DFT results

compound	space group	method	remark	highest-frequency Γ mode without LO–TO splitting [cm^-1]	experiment
rhombohedral Ga3B2As4Sb	R3m	MACE-MPA-0+D3(BJ) (machine-learned potential)	without LO-TO splitting	481	-
trigonal BaCd2SbBi	P3m1	SevenNet-l3i5 (machine-learned potential)	without LO-TO splitting	107	-
hexagonal Al4P2S3	P-6m2	PET-MAD-S 1.6 (machine-learned potential)	without LO-TO splitting	425	-
monoclinic Cu2Pd5	C2/m	MEAM (force field)	without LO-TO splitting	210	-
orthorhombic Cu5Pt	Cmmm	MACE-MPA-0 (machine-learned potential)	without LO-TO splitting	220	-
TiCrC2	R-3m	PET-OMat-S (machine-learned potential)	without LO-TO splitting	692	-
trigonal Ge2P2Te	P-3m1	PBE+D3(BJ)	without LO-TO splitting	355	-
rhombohedral ZnAgLi6	R-3m	PET-OMat-S (machine-learned potential)	without LO-TO splitting	361	-
monoclinic Ga4In2Se3S3	Cm	PET-OMAD-S+D3(BJ) (machine-learned potential)	without LO-TO splitting	332	-
monoclinic CdMg5	C2/m	PET-OMAD-S (machine-learned potential)	without LO-TO splitting	255	-
orthorhombic Ni2PtFe3	Cmmm	EAM (force field)	without LO-TO splitting	285	-
orthorhombic WTa2CN2	Amm2	MACE-MPA-0 (machine-learned potential)	without LO-TO splitting	504	-
orthorhombic ordered RuP0.5As0.5	Pmc21	DFT-PBE	without LO-TO splitting	438	-
orthorhombic ordered CuCl0.5Br0.5	Pmc21	SevenNet-0 (machine-learned potential)	without LO-TO splitting	239	-
monoclinic ordered In0.4Ga0.6As	C2	DFT-PBEsol	without LO-TO splitting	247	In0.4Ga0.6As (alloy, F-43m): highest zone-centre phonon 260 cm⁻¹ (far-infrared reflectivity)
monoclinic MoVH	Cm	DFT-PBE	without LO-TO splitting	1487	-
trigonal GaCuSSe	P3m1	DFT-PBE	without LO-TO splitting	268	-
monoclinic ordered Hf0.5Zr0.5N	C2/m	SevenNet-l3i5 (machine-learned potential)	without LO-TO splitting	687	-
monoclinic Al2In3P4Sb	Cm	PET-OMat-S+D3(BJ) (machine-learned potential)	without LO-TO splitting	426	-
orthorhombic NiFe5	Cmmm	DFT-PBEsol	without LO-TO splitting	332	-
orthorhombic Al4TaTi	Amm2	PET-OMat-S (machine-learned potential)	without LO-TO splitting	343	-
orthorhombic ordered TiSi0.5Sn0.5	Pmn21	PET-MAD-S 1.6 (machine-learned potential)	without LO-TO splitting	356	-
orthorhombic ordered PtGe0.5Si0.5	Pmc21	PET-OMAD-S (machine-learned potential)	without LO-TO splitting	380	-
orthorhombic W3GeSi5	Fmm2	MACE-MPA-0 (machine-learned potential)	without LO-TO splitting	394	-